Simulation summary

crystal  space group  case  functional  V/N [Å3/atom]  observed
Cu2Ta3  I4/mmm, no. 139  at p = 4 GPa  DFT-HSE06  15.4  -
Tl2LaKI6  R3, no. 146  -  SevenNet-0 (machine-learned potential)  50.9  -
Pd  Fm-3m  -  r²SCAN+rVV10  14.7  volume 14.71 Å³/atom (diffraction)
PbSn  Pmna  -  vdW-DF-cx  38.2  -
LaZrNO2  I212121  -  r²SCAN+D3(BJ)  14.0  -
Co3VSi4  R3, no. 146  -  PET-OMat-S (machine-learned potential)  11.7  -
SnAg2CuTe4  I-42m, no. 121  -  DFT-HSE06  31.0  -
BaCsBr3  I4/mcm, no. 140  -  TPSS  47.9  -
rock-salt ScSb  Fm-3m  -  PET-OMAD-S (machine-learned potential)  24.4  volume 25.05 Å³/atom (diffraction)
GaAl2N3  P3m1  -1% uniaxial strain along [0001]  DFT-PBEsol  10.7  -
SnZn3O  Pm-3m, no. 221  -  DFT-PBEsol  15.5  -
SrCaIr4Ge4  Cmmm  +1.5% biaxial strain in the (001) plane  BEEF-vdW  19.5  -
SnPbSSe  R3m, no. 160  -  SevenNet-0 (machine-learned potential)  27.6  -
AlCd2Ca3  P4/mmm, no. 123  -  DFT-HSE06  27.8  -
Cs3H2F  Immm, no. 71  -  PET-MAD-S 1.6 (machine-learned potential)  30.1  -
ordered BaSe0.25Te0.75  Cmmm, no. 65  -  DFT-r2SCAN  42.2  -
Li2KF3  Immm, no. 71  biaxial ε∥ = +1.6%, (010) plane  DFT-r2SCAN  11.6  -
La2MgO4  Cmce, no. 64  -  SevenNet-0 (machine-learned potential)  14.1  -
ReTiSSe3  P3m1, no. 156  -  rVV10  21.2  -
Tl2SBr5Cl  I4mm, no. 107  -  PET-OMAD-S (machine-learned potential)  27.7  -
SnPdF6  R-3, no. 148  biaxial ε∥ = +1.5%, (0001) plane  PET-MAD-S 1.6 (machine-learned potential)  14.4  -
Sc2TeS  R3m  -  DFT-r2SCAN  21.1  -
Mg2NaRbP2  P4mm, no. 99  -  PET-OMat-S (machine-learned potential)  25.6  -
AlPt2W  P4/mmm, no. 123  -  PET-OMAD-S (machine-learned potential)  14.6  -